{"formula": "CsSmSiS4", "sg": "P212121", "xc": "HSEsol", "mean atomic volume [Å3/atom]": 26.8, "measured": "volume 27.34 Å³/atom (diffraction)"}
{"formula": "Al2WN4", "sg": "R-3", "case": "temperature: 300", "xc": "r²SCAN", "max. principal κ_L (300 K, BTE, r2SCAN) [W m⁻¹ K⁻¹]": 48.58, "κ_L (avg., isotopically pure, 300 K, r2SCAN-BTE) [W m⁻¹ K⁻¹]": 34.38, "four-phonon contribution to the total scattering rate of heat-carrying phonons at 300 K (BTE, r2SCAN) [%]": 2.4, "phonon MFP at 50% of cumulative κ_L at 300 K from the Boltzmann transport equation with r2SCAN [nm]": 325.8, "κ_L along a at 300 K (BTE, r2SCAN) [W m⁻¹ K⁻¹]": 26.39, "r2SCAN lattice thermal conductivity κ_L in the b direction at 300 K from the phonon Boltzmann equation [W m⁻¹ K⁻¹]": 26.39}
{"formula": "ScRuNOF6", "sg": "Aea2", "case": "element: O, hole: whole", "xc": "r2SCAN, with a whole hole", "O K-edge E_0 (first inflection, FCH) [eV]": 533.3, "full-core-hole first-peak position in O 1s XAS [eV]": 533.7, "cross-section σ at the first oxygen K-edge NEXAFS peak with a full 1s hole [Mb]": 4.107, "energy of the strongest O K-edge peak (full core hole) [eV]": 533.7}
{"formula": "intermetallic CuGa", "sg": "P-6m2", "xc": "r2SCAN+rVV10", "ΔE_f [eV per atom]": -0.02}
{"formula": "sodium lithium palladium hydride NaLiPdH6", "sg": "F-43m", "xc": "r2SCAN+rVV10", "shear modulus G [GPa]": 20, "tensile modulus [GPa]": 50}
{"formula": "AgVO3", "sg": "Fmmm", "xc": "r²SCAN", "total magnetic moment per atom [Bohr magnetons per atom]": 0.00}
{"formula": "KSrSi2O6", "sg": "Fm-3m", "xc": "r²SCAN", "compression modulus [GPa]": 217}
{"formula": "Ti2O2Te", "sg": "C2", "xc": "Meep, on r2SCAN+U", "wire-grid polarizer extinction ratio at 365 nm [dB]": 14.1, "WGP transmittance at 365 nm [%]": 73}
{"formula": "InAl4As5", "sg": "P21", "case": "(001) surface", "xc": "r2SCAN+rVV10", "VBM depth below vacuum [eV]": 5.56}
{"formula": "cesium palladium platinum selenide Cs2Pd3PtSe6", "sg": "R-3m", "case": "start: r²SCAN, carriers: electrons", "xc": "G0W0@r2SCAN, with spin-orbit coupling where it matters, at 300 K", "G0W0 electron density-of-states effective mass [m_e]": 2.22}
{"formula": "strontium magnesium zinc nitride Sr3Mg4Zn2N6", "sg": "C2/m", "xc": "Meep, on r2SCAN with the gap of HSE06", "wire-grid polarizer extinction ratio at 193 nm [dB]": 46.3, "WGP transmittance at 193 nm [%]": 28}
{"formula": "MgGe2Si2Se2", "sg": "R-3m", "xc": "HSE06+D3", "theoretical smallest direct band-gap energy E_g,dir [eV]": 1.51, "ρ [g/cm3]": 4.25, "energy above the convex hull of competing phases [meV/atom]": 27}
{"formula": "ordered Ge0.875Si0.125", "sg": "Pm", "xc": "r²SCAN", "ΔE_f [eV per atom]": 0.04}
{"formula": "BaPt3Zn2", "sg": "Cmmm", "xc": "the Boltzmann equation for a metal (on r2SCAN's electron-phonon coupling, with PBEsol's spin-orbit correction)", "electron λ_mfp (300 K, r2SCAN, any SOC correction applied) [nm]": 10.0, "phonon-limited electrical resistivity at 300 K (r2SCAN, including any spin-orbit correction) [μΩ-cm]": 31.53, "r2SCAN square-wire resistivity ρ (w = 8 nm, T = 300 K, any SOC correction included) [μΩ-cm]": 54.9, "electron transport relaxation time τ_tr at 300 K (Drude model, r2SCAN, incl. any SOC correction) [fs]": 15.2, "maximum-to-minimum directional resistivity ratio": 2.26, "electrical resistivity due to phonon scattering at 300 K along the least resistive direction [μΩ-cm]": 24.49}
{"formula": "strontium lanthanum nickel oxide SrLaNi2O6", "sg": "Fm-3m", "xc": "r2SCANh", "remark": "the magnetic order is undecided", "total magnetic moment per atom [Bohr magnetons per atom]": 0.10}
{"formula": "trifluorosulfonium tetrafluoroborate", "sg": "Pnma", "xc": "r2SCAN+rVV10", "mean atomic volume [Å3/atom]": 12.3, "measured": "volume 13.77 Å³/atom (diffraction)"}